SrHf2W2S6 (P4/mmm) | revPBE (remark: doubtful: it includes the strain energy of another functional's geometry) | heat of formation: -0.96 eV per atom
Ag3AsO3 (R3c) | AM05 | harmonic average of the effective mass of holes over crystal directions: 1.151 mₑ
MnBi (P6₃/mmc, #194), +2.4% (0001) biaxial strain, out-of-plane dimension fixed | AM05 (remark: doubtful) | strain energy: 11.12 meV per atom
Ti3Fe5 (Im-3m), -3% biaxial strain in the (001) plane, other dimensions held | EAM (force field) | strain energy: 26.93 meV per atom | direction-averaged in-plane stress σip (positive for tension): -11.62 GPa
Ga7Te10 (R32), at 8 GPa | r²SCAN | volume per atom: 26.7 Å3/atom; vs experimental value: Ga7Te10 (R32) at ambient pressure: volume = 31.10 Å³/atom (diffraction)
CaC2-type SrC₂ | PBE (remark: without LO-TO splitting) | top zone-centre optical mode: 1857 cm⁻¹; vs experimental value: highest zone-centre phonon = 1847 cm⁻¹ (powder, Raman)
ZrWHfC₃ (P3m1, #156) | PET-OMAD-S (machine-learned potential) (remark: without LO-TO splitting) | top zone-centre optical mode: 678 cm⁻¹
Ti₂MnSn (Fm3̄m, #225) | PBE (remark: doubtful) | heat of formation: -0.09 eV per atom
Rb₂CuSbCl₆ (P3̄m1, #164) | MACE-MPA-0 (machine-learned potential) | heat of formation: -1.32 eV per atom
Li₅SbO (F4̄3m, #216), constrained to the Li₅BiO lattice | r²SCAN | harmonic average of the effective mass of holes over crystal directions: 0.314 mₑ
rock-salt YS | rSCAN | volume per atom: 21.0 Å3/atom; vs experimental value: volume = 20.65 Å³/atom (diffraction)
ordered Zr₀.₅Ti₀.₅O₂ (I4̄m2, #119), +4.5% (001) biaxial strain | rigid-ion Morse (force field) | strain energy: 59.98 meV per atom | direction-averaged in-plane stress σip (positive for tension): 15.42 GPa
Si₆C (R3m, #160) | PBEsol | DOS within ~0.4 eV of EF: 0.114 states/eV per atom
Ge2BiSb3Te8 (Cm) | RPBE (remark: doubtful: it includes the strain energy of another functional's geometry) | heat of formation: 0.03 eV per atom
Ni₁₃Hg₆Tl₃ (P3̄m1, #164) | PBE | net spin moment: 0.00 μ_B/atom
GeNiSi (F4̄3m, #216) | RPBE | DOS within ~0.2 eV of EF: 0.353 states/eV per atom | Fermi-surface average of vF: 7.493 10⁵ m/s
AgF₂ (Fm3̄m, #225) | PET-MAD-S 1.6 (machine-learned potential) (remark: doubtful: it includes the strain energy of another functional's geometry) | relative total energy (Pbca phase taken as zero): 129.8 meV per atom
Nb₂Si₃C₅ (R3m, #160), +2% uniaxial strain parallel to [0001] | PBEsol | volume per atom: 11.9 Å3/atom
Mn₄O₃S₃ (R32, #155), +1.5% (0001) biaxial strain | r²SCAN | net spin moment: 0.00 μ_B/atom
rock-salt CsH (Fm3̄m, #225) | PBEsol | compression modulus: 10 GPa; vs experimental value: bulk modulus = 8 GPa (powder, high-pressure X-ray diffraction)
SbScAl₂O₆ (R3, #146) | HSEsol | theoretical minimum vertical band gap: 3.895 eV
TaMoS2Se2, sheet, +1% biaxial strain in its plane | PBE | DOS within ~0.2 eV of EF: 0.386 states/eV per atom | strain energy: 2.606 meV per atom | avg. in-plane σ2D (tension > 0): 1.331 N/m
TaNbCN (Pmm2), on the lattice of TaWCN | PBE | theoretical VBM–CBM gap: 0.00 eV
CaMg₄Sc (P6̄m2, #187) | PET-OMat-S (machine-learned potential) | volume per atom: 25.7 Å3/atom
Ga₃AlP₂As₂ (Cm, #8) | PBEsol | cell parameter a: 13.02 Å | lattice constant b: 3.930 Å | c-axis lattice parameter: 6.803 Å | D_calc: 4.340 g/cm3 | avg. NN distance rNN: 2.383 Å | cell angle beta (conventional cell): 100.0 degrees
Na₃LiNb₄O₁₂ (C2, #5) | r²SCAN | cell parameter a: 5.554 Å | lattice constant b: 9.019 Å | c-axis lattice parameter: 10.77 Å | D_calc: 3.938 g/cm3 | avg. NN distance rNN: 1.973 Å | cell angle beta (conventional cell): 90.88 degrees
Cs2SnI6 (Fm-3m) | PBEsol (remark: without LO-TO splitting) | top zone-centre optical mode: 157 cm⁻¹
ordered Sb₂S₁.₅Te₁.₅, 2D sheet | PBE | cell parameter a: 4.104 Å | lattice constant b: 7.193 Å | avg. NN distance rNN: 2.730 Å | thickness d from the bottommost to the topmost atom: 7.430 Å | minimum distance from Sb to its nearest neighbors: 2.520 Å | distance from antimony to the furthest atom in its first coordination sphere: 3.214 Å
K₂HgO₂ (I4/mmm, #139), -0.5% uniaxial strain parallel to [110] | PBEsol (remark: without LO-TO splitting) | top zone-centre optical mode: 615 cm⁻¹
Ti3Pt3GeSi2 (P-6), +3.38% shear strain between [1-100] and [0001] | MACE-MPA-0+D3(BJ) (machine-learned potential) | strain energy: 5.863 meV per atom | tangential stress: 3.785 GPa
ScMo₂Cr (P2/m, #10) | rSCAN | DOS within ~0.2 eV of EF: 0.964 states/eV per atom | Fermi-surface average of vF: 3.739 10⁵ m/s
LuGaO₃ (P3m1, #156), -2.4% (0001) biaxial strain | PBEsol | strain energy: 13.32 meV per atom | direction-averaged in-plane stress σip (positive for tension): -7.589 GPa